Calculated properties

crystal, space group, system, functional, result, experiment
willemite-II Si3N4, I-43d, +1.5% uniaxial strain along [111], PBEsol, lattice constant a 6.477 Å; density 3.429 g/cm³; mean distance to the nearest neighbour 1.749 Å; shortest distance from N to its first shell of neighbours 1.747 Å; longest distance from N to its first shell of neighbours 1.759 Å; mean transverse strain -0.267 %, unstrained Si3N4 (phase not stated): density 3.2 g/cm³
YNbO4, P21, -, PBEsol, lattice constant a 5.163 Å; lattice constant b 5.178 Å; lattice constant c 5.336 Å; density 5.780 g/cm³; mean distance to the nearest neighbour 2.015 Å; β of the conventional cell 98.06 °, YNbO4 (C2/c): density 5.52 g/cm³
scheelite-type ThGeO4, -, +0.75% biaxial strain in the (001) plane, r2SCAN, lattice constant a 5.191 Å; lattice constant c 11.46 Å; density 7.931 g/cm³; mean distance to the nearest neighbour 1.879 Å; shortest distance from Ge to its first shell of neighbours 1.774 Å; longest distance from Ge to its first shell of neighbours 1.774 Å, "unstrained ThGeO4 (scheelite (α), I41/a): density 7.98 g/cm³ (directly measured density); unstrained ThGeO4 (scheelite, I41/a): a = 5.14, c = 11.54 Å"
AgAsSe2, R-3m, -, PBEsol, lattice constant a 3.868 Å; lattice constant c 19.05 Å; density 6.874 g/cm³; mean distance to the nearest neighbour 2.727 Å, "a = 3.915, c = 20.376 Å (diffraction)"
orthorhombic tridymite (SiO2), C2221, +1% uniaxial strain along [001], PBE, lattice constant a 5.068 Å; lattice constant b 8.874 Å; lattice constant c 8.480 Å; density 2.092 g/cm³; mean distance to the nearest neighbour 1.619 Å; shortest distance from Si to its first shell of neighbours 1.615 Å, "SiO2 (C2221): a = 5.034, b = 8.755, c = 8.212 Å (diffraction, on the paper's own axes); unstrained SiO2 (α-tridymite, C2221): density 2.26 g/cm³"
In4BrClI2, Cm, at 0.5 GPa, PBEsol, lattice constant a 15.18 Å; lattice constant b 4.507 Å; lattice constant c 9.088 Å; density 5.485 g/cm³; mean distance to the nearest neighbour 3.052 Å; shortest distance from In to its first shell of neighbours 2.914 Å, -
Hf2Rh3Zn3, P4mm, -, PBE, lattice constant a 3.977 Å; lattice constant c 8.086 Å; density 11.19 g/cm³; mean distance to the nearest neighbour 2.740 Å; shortest distance from Rh to its first shell of neighbours 2.673 Å; longest distance from Rh to its first shell of neighbours 2.832 Å, -
ScAlO3, C2/m, +0.8% biaxial strain in the (001) plane, PBEsol, lattice constant a 12.70 Å; lattice constant b 3.141 Å; lattice constant c 5.816 Å; density 3.511 g/cm³; mean distance to the nearest neighbour 1.833 Å; shortest distance from Sc to its first shell of neighbours 2.035 Å, "unstrained ScAlO3 (perovskite, Pnma): density 4.28 g/cm³"
Li2TaNbO6, R-3, at 4 GPa, PBEsol, lattice constant a 5.116 Å; lattice constant c 13.64 Å; density 6.183 g/cm³; mean distance to the nearest neighbour 1.957 Å; shortest distance from Ta to its first shell of neighbours 1.975 Å; longest distance from Ta to its first shell of neighbours 1.975 Å, -
antiperovskite MgCo3C, Pm-3m, -, PBEsol, lattice constant a 3.729 Å; density 6.827 g/cm³; mean distance to the nearest neighbour 2.019 Å, a = 3.802 Å (powder X-ray diffraction)
MgZn2Te3, Imm2, -, r2SCAN, lattice constant a 4.393 Å; lattice constant b 13.22 Å; lattice constant c 6.252 Å; density 4.918 g/cm³; mean distance to the nearest neighbour 2.671 Å; shortest distance from Mg to its first shell of neighbours 2.771 Å, -
Al2TaNbO8, Cm, -, PBEsol, lattice constant a 15.97 Å; lattice constant b 3.612 Å; lattice constant c 4.945 Å; density 5.306 g/cm³; mean distance to the nearest neighbour 1.837 Å; β of the conventional cell 90.03 °, -
GaBP2, P3m1, -0.5% biaxial strain in the (0001) plane, PBEsol, lattice constant a 3.474 Å; lattice constant c 5.922 Å; density 3.822 g/cm³; mean distance to the nearest neighbour 2.072 Å; shortest distance from B to its first shell of neighbours 1.975 Å; longest distance from B to its first shell of neighbours 2.095 Å, -
TiSi3C4, P3m1, -, LDA, lattice constant a 3.120 Å; lattice constant c 10.25 Å; density 3.462 g/cm³; mean distance to the nearest neighbour 1.892 Å, -
hexagonal close-packed Zn, -, -1% uniaxial strain along [0001], PBE, lattice constant a 2.634 Å; lattice constant c 5.066 Å; density 7.131 g/cm³; mean distance to the nearest neighbour 2.634 Å; shortest distance from Zn to its first shell of neighbours 2.634 Å; longest distance from Zn to its first shell of neighbours 2.954 Å, "unstrained Zn (hcp, P63/mmc): a = 2.66, c = 4.937 Å, density 7.14 g/cm³ (293 K)"
Ru2IrCo, P3m1, +2% biaxial strain in the (0001) plane, PBE, lattice constant a 2.759 Å; lattice constant c 25.04 Å; density 13.69 g/cm³; mean distance to the nearest neighbour 2.600 Å; shortest distance from Ru to its first shell of neighbours 2.563 Å; longest distance from Ru to its first shell of neighbours 2.759 Å, -
TiNiGe, Pnma, +1.2% biaxial strain in the (010) plane, PBEsol, lattice constant a 6.253 Å; lattice constant b 3.667 Å; lattice constant c 7.160 Å; density 7.251 g/cm³; mean distance to the nearest neighbour 2.429 Å; shortest distance from Ni to its first shell of neighbours 2.346 Å, "TiNiGe (Pnma): a = 6.244, b = 3.747, c = 7.147 Å (powder, experimental cell quoted from ICSD 53862, on the paper's own axes); unstrained TiNiGe (NiTiSi type, Pnma): density 7.11 g/cm³ (293 K, X-ray density, X-ray diffraction)"
WS2, P63/mmc, +2.4% biaxial strain in the (0001) plane, PBE+D3(BJ), lattice constant a 3.229 Å; lattice constant c 12.04 Å; density 7.574 g/cm³; mean distance to the nearest neighbour 2.424 Å; shortest distance from W to its first shell of neighbours 2.424 Å; longest distance from W to its first shell of neighbours 2.424 Å, "unstrained WS2 (P63/mmc): a = 3.153, c = 12.323 Å (diffraction); unstrained WS2 (tungstenite, P63/mmc): density 7.732 g/cm³ (calculated from X-ray cell)"
V3ReS8, P-6m2, at 0.5 GPa, PBE+D3(BJ), lattice constant a 3.138 Å; lattice constant c 22.89 Å; density 5.066 g/cm³; mean distance to the nearest neighbour 2.351 Å; mean distance from the V site to its 6 nearest neighbours 2.340 Å, -
Fe5Co2PdNi2, P4/mmm, +0.75% uniaxial strain along [001], PBE, lattice constant a 2.966 Å; lattice constant c 13.65 Å; density 8.584 g/cm³; mean distance to the nearest neighbour 2.479 Å; shortest distance from Ni to its first shell of neighbours 2.461 Å; longest distance from Ni to its first shell of neighbours 2.646 Å, -
epsilon-FeSi, P213, at 6 GPa, PBE, lattice constant a 4.426 Å; density 6.431 g/cm³; mean distance to the nearest neighbour 2.271 Å; shortest distance from Si to its first shell of neighbours 2.271 Å; longest distance from Si to its first shell of neighbours 2.743 Å; change in volume -2.549 %, "FeSi (P213) at ambient pressure: density 6.1 g/cm³; FeSi (cubic, P213) at ambient pressure: a = 4.49 Å"
cubic SrSnO3, -, -, PBE, lattice constant a 4.101 Å; density 6.123 g/cm³; mean distance to the nearest neighbour 2.220 Å; shortest distance from Sn to another atom 2.051 Å, "SrSnO3 (perovskite, Pnma): density 6.434 g/cm³ (from unit-cell volume)"
HfCoSi, F-43m, -, PBE, lattice constant a 5.783 Å; density 9.119 g/cm³; mean distance to the nearest neighbour 2.504 Å, -
Ga3Al2PAs4, R3m, -, PBE, lattice constant a 4.027 Å; lattice constant c 49.30 Å; density 4.271 g/cm³; mean distance to the nearest neighbour 2.452 Å, -
rock-salt PbTe, -, -, PBEsol, lattice constant a 6.429 Å; density 8.367 g/cm³; mean distance to the nearest neighbour 3.215 Å, "a = 6.461 Å (single crystal, undoped), density 8.16 g/cm³ (300 K)"
TaNbTiN3, P-6, -, PBEsol, lattice constant a 5.139 Å; lattice constant c 2.849 Å; density 9.268 g/cm³; mean distance to the nearest neighbour 2.063 Å, -
W2Mo2S3Se5, P3m1, -, PBE+D3(BJ), lattice constant a 3.228 Å; lattice constant c 24.97 Å; density 7.743 g/cm³; mean distance to the nearest neighbour 2.469 Å; shortest distance from Mo to its first shell of neighbours 2.408 Å; longest distance from Mo to its first shell of neighbours 2.526 Å, -
BiTeCl, P63mc, -0.75% uniaxial strain along [0001], r2SCAN+D3(BJ), lattice constant a 4.269 Å; lattice constant c 12.54 Å; density 6.243 g/cm³; mean distance to the nearest neighbour 2.986 Å; shortest distance from Bi to its first shell of neighbours 2.973 Å; longest distance from Bi to its first shell of neighbours 3.014 Å, unstrained BiTeCl (P63mc): a = 4.241 Å
Sc2GaAlO6, R3, +1.5% biaxial strain in the (0001) plane, PBEsol, lattice constant a 5.180 Å; lattice constant c 13.58 Å; density 4.463 g/cm³; mean distance to the nearest neighbour 1.962 Å; shortest distance from Al to its first shell of neighbours 1.912 Å; longest distance from Al to its first shell of neighbours 1.993 Å, -
ZrNbN2, P4/mmm, -, PBEsol, lattice constant a 3.156 Å; lattice constant c 4.470 Å; density 7.915 g/cm³; mean distance to the nearest neighbour 2.231 Å; shortest distance from Zr to its first shell of neighbours 2.231 Å; longest distance from Zr to its first shell of neighbours 2.235 Å, -
CuSe, P4/nmm, +2.4% biaxial strain in the (001) plane, PBE+D3(BJ), lattice constant a 3.798 Å; lattice constant c 5.124 Å; density 6.403 g/cm³; mean distance to the nearest neighbour 2.428 Å; shortest distance from Cu to its first shell of neighbours 2.428 Å; longest distance from Cu to its first shell of neighbours 2.686 Å, "unstrained CuSe (klockmannite, P63/mmc): density 6.122 g/cm³ (298 K, X-ray density)"
K2Ni3O4, C2/c, -, PBE+U, lattice constant a 14.52 Å; lattice constant b 6.405 Å; lattice constant c 5.799 Å; β of the conventional cell 101.4 °, -